According to PET-MAD-S 1.6 (machine-learned potential), Rb4PCl (space group P-6m2) has a Hill-averaged shear modulus G_H of 4.37 GPa, a Young's modulus E in the Hill approximation of 11.82 GPa, an elastic constant C11 of 25.35 GPa, an elastic constant C12 of 22.52 GPa, an elastic constant C13 of 4.27 GPa and an elastic constant C33 of 17.96 GPa. According to GGA-PBE, cobalt gallium boride (Co21Ga2B6) (space group Fm-3m, no. 225) has a unit-cell edge length a of 10.45 Å. According to SevenNet-l3i5+D3(BJ) (machine-learned potential), Al2Ga6TeSe7 (space group P3m1, no. 156) (-0.5% biaxial strain in the (10-10) plane) has a volume per atom of 25.2 Å³ per atom. According to r²SCAN, lead zinc tin selenide (PbZnSnSe4) (space group I-4, no. 82) (+1% uniaxial strain along [001]) has a unit-cell edge length a of 5.668 Å, a cell length c of 13.79 Å, a ρ of 5.301 g/cm³, a mean NN distance of 2.565 Å, a d_min(Zn–first shell) of 2.488 Å and a first-shell Zn bond distance (max.) of 2.488 Å. According to MACE-MPA-0 (machine-learned potential), B3 zinc(II) oxide (+1.8% shear strain between [001] and [110]) has an energy difference ΔE with respect to the unstrained lattice of 0.814 meV per atom and a τ of 1.165 GPa. Experiment gives LaSb5O12 (R-3m) a volume of 13.96 Å³/atom (293 K, diffraction). At the GGA-PBEsol level, LaSb5O12 (space group R-3m, no. 166) shows a volume per atom of 14.2 Å³ per atom. At the vdW-DF-cx level, Pd4SiGe3 (space group Pm, no. 6) (at 10 GPa) shows a DOS within ~0.2 eV of E_F of 0.241 states/eV per atom. According to PBE+D3(BJ), indium gallium sulfide (InGaS2) (space group P-6m2, no. 187) (+1.5% uniaxial strain along [0001]) has a frequency of the lowest Γ-point optical mode (negative values denote imaginary frequencies) of 24.08 cm⁻¹. According to GGA-PBEsol, hexagonal Y2O2S (space group P-3m1) (-1% biaxial strain in the (11-20) plane) has a calculated direct band gap of 3.234 eV. At the EAM (force field) level, Zr2PtAg intermetallic (space group P4/mmm, no. 123) (remark: doubtful: it relaxed to a cell whose proportions differ from the given one's by over 8%; without LO-TO splitting) shows a top zone-centre optical mode of 178 cm⁻¹. At the DFT-LDA level, zinc-blende SiGe (space group F-43m, no. 216) shows a volume per atom of 20.9 Å³ per atom. At the HSE06@PBE level, K5AuPBi (space group P63mc) shows a calculated band-gap energy of 1.10 eV.